Calculated properties

formula  symmetry  case  method  remark  result  measured
alpha-Si3N4  -  pressure: 1.5 GPa  DFT (PBE)  -  computed smallest direct gap 4.701 eV  Si3N4 (P31c) at ambient pressure: optical gap 5.6 eV (powder, diffuse reflectance edge)
ordered W0.5Mo0.5  Cmmm, No. 65  under biaxial strain of +1.6% in the (100) plane  r2SCAN meta-GGA  without LO-TO splitting  top optical phonon 231 cm⁻¹  -